Computed values

We ran r²SCAN on Ga<sub>5</sub>In<sub>3</sub>P<sub>2</sub>As<sub>6</sub> in R3m ((0001) biaxial strain, ε = +0.8%) and found that its theoretical bandgap energy is 0.3 eV.
When AlAu<sub>2</sub>La in R-3m is calculated with HSE12s, the theoretical bandgap energy is 0.0 eV.
When AlBAsSb in R3m (at 2 GPa) is calculated with r²SCAN, the theoretical bandgap energy is 0.0 eV.
When Al<sub>5</sub>P<sub>3</sub>AsSb in R3m is calculated with HSE06, the theoretical bandgap energy is 0.7 eV.
We ran HSE06 on orthorhombic cadmium orthostannate (+1.2% [001]/[010] shear strain) and found that its theoretical bandgap energy is 2.1 eV.
We ran LDA on SrCdSn2O6 in R3, No. 146 and found that its theoretical bandgap energy is 1.3 eV.
We ran PBEsol on ordered LaP<sub>0.75</sub>Sb<sub>0.25</sub> in Cmmm and found that its theoretical bandgap energy is 0.0 eV.
We ran r²SCAN+rVV10 on wurtzite mercuric telluride and found that its theoretical bandgap energy is 0.0 eV. Experimentally, HgTe (F-43m) has a band gap of 0 eV (a semimetal, at an unstated temperature).
When tetragonal PbTiO3 in P4mm is calculated with HSE06, the theoretical bandgap energy is 3.0 eV.
We ran GW (G0W0@HSE06) on ZrTi<sub>2</sub>Sr<sub>3</sub>O<sub>9</sub> in P-3m1 ((0001) biaxial strain, ε = +1.2%) and found that its theoretical bandgap energy is 4.1 eV.
When AlCuNiZr in F-43m (ε<sub>biax</sub> = +1.5% in the (001) plane, all other strains zero) is calculated with HSE06, the theoretical bandgap energy is 0.0 eV.
We ran HSE06 on In<sub>2</sub>Pt<sub>3</sub>Te<sub>2</sub> in R-3m and found that its theoretical bandgap energy is 0.0 eV.
When PbSn<sub>2</sub>In<sub>3</sub>Sb<sub>3</sub> in R3 is calculated with LDA, the theoretical bandgap energy is 0.0 eV.
We ran r²SCAN on MoW<sub>2</sub>S<sub>5</sub>Se in Cm and found that its theoretical bandgap energy is 1.1 eV.
We ran HSE06 on In2GaAlSb3As in P1 (+2% biaxial strain in the (001) plane, other dimensions held) and found that its theoretical bandgap energy is 0.5 eV.
When Al<sub>5</sub>Cu in P-1 (constrained to the AgAl<sub>5</sub> lattice) is calculated with r²SCAN, the theoretical bandgap energy is 0.0 eV.